[hybrid DFT (HSE06)] Ba2V0.5As1.5O7 (space group P-1), random substitutional alloy: computed Eg^SOC = 5.27 eV
[hybrid DFT (HSE06)] Sc0.625La0.375VO4 (space group I41/amd), random substitutional alloy: computed Eg^SOC = 4.25 eV, computed bandgap bowing coefficient b = 0.36 eV
[hybrid DFT (HSE06)] CuAl0.35In0.65Te2 (space group I-42d), random substitutional alloy: computed Eg^SOC = 1.22 eV, computed bandgap bowing coefficient b = 0.28 eV
[hybrid DFT (HSE06)] AgIn0.625Ga0.375Se2 (space group I-42d), random alloy: computed Eg^SOC = 1.05 eV, computed bandgap bowing coefficient b = 0.13 eV
[r2SCAN+rVV10] tetradymite-type Hf2PTe2: computed Eg^SOC = 0.00 eV
[hybrid DFT (HSE06)] SnS0.9Se0.1 (space group Pnma), random alloy: computed Eg^SOC = 1.14 eV, computed smallest valence-to-conduction band separation at the same k-point = 1.47 eV, computed bandgap bowing coefficient b = 0.00 eV; vs observed: SnS0.9Se0.1 (alloy, orthorhombic, Pnma): smallest direct gap 1.26 eV (film, UV-Vis transmission)
[hybrid DFT (HSE06)] BAs0.369P0.631 (space group F-43m), random substitutional alloy: computed Eg^SOC = 1.85 eV, computed bandgap bowing coefficient b = 0.10 eV
[hybrid DFT (HSE06)] Ag1.5Cu1.5PS4 (space group Pmn21), random alloy: computed Eg^SOC = 2.32 eV, computed smallest valence-to-conduction band separation at the same k-point = 2.42 eV, computed bandgap bowing coefficient b = 0.32 eV; vs observed: undoped Ag1.5Cu1.5PS4 (alloy, Pmn21): band gap 2.37 eV (diffuse reflectance)
[hybrid DFT (HSE06)] BAs0.108P0.892 (space group F-43m), random substitutional alloy: computed Eg^SOC = 1.92 eV, computed bandgap bowing coefficient b = 0.10 eV
[hybrid DFT (HSE06)] Cu2SiSe1.5S1.5 (space group Cc), random substitutional alloy: computed Eg^SOC = 1.87 eV, computed bandgap bowing coefficient b = 0.20 eV
[hybrid DFT (HSE06)] Ag0.5Cu0.5AlTe2 (space group I-42d), random substitutional alloy: computed Eg^SOC = 2.00 eV, computed bandgap bowing coefficient b = 0.18 eV
[hybrid DFT (HSE06)] Hf0.75Zr0.25O2 (space group P21/c), random substitutional alloy: computed Eg^SOC = 5.49 eV, computed smallest valence-to-conduction band separation at the same k-point = 5.55 eV, computed bandgap bowing coefficient b = 0.42 eV
[hybrid DFT (HSE06)] Ba5Nb1.5Ta2.5O15 (space group P-3m1), random substitutional alloy: computed Eg^SOC = 4.24 eV, computed smallest valence-to-conduction band separation at the same k-point = 4.33 eV, computed bandgap bowing coefficient b = 0.55 eV, SOC-corrected bandgap bowing parameter = 0.37 eV
[hybrid DFT (HSE06)] GaSe0.364Te0.636 (space group P63/mmc), random substitutional alloy: computed Eg^SOC = 1.20 eV, computed smallest valence-to-conduction band separation at the same k-point = 1.51 eV, computed bandgap bowing coefficient b = 0.04 eV
[DFT (r2SCAN)] ordered W0.5Mo2.5Al (space group P-4m2): computed Eg^SOC = 0.00 eV
[hybrid DFT (HSE06)] CuAlTe1.792S0.208 (space group I-42d), random alloy: computed Eg^SOC = 1.97 eV, computed bandgap bowing coefficient b = 2.87 eV, SOC-corrected bandgap bowing parameter = 2.72 eV